Computed values

Task: estimate the QSGW with the vertex result for orthorhombic GeS (after r2SCAN+rVV10 structural relaxation).
Answer: theoretical band gap 1.94 eV
In the lab, it shows a band gap of 1.6 eV.

Q: What does revPBE+D3 give for bismuthinite (Bi<sub>2</sub>S<sub>3</sub>)?
A: The theoretical band gap is 1.17 eV.
Experiment gives it a band gap of 1.3 eV (orthorhombic).

Task: estimate the DD-RSH-CAM result for NaCl-type NdN (geometry optimized with r2SCAN) (remark: 4f levels left out).
Answer: theoretical band gap 0.33 eV

Q: What does LC-ωPBE give for γ-Sn<sub>3</sub>N<sub>4</sub> (geometry optimized with r2SCAN)?
A: The theoretical band gap is 6.84 eV.
As measured, it has a band gap of 1.6 eV (powder, soft X-ray absorption and emission spectroscopy).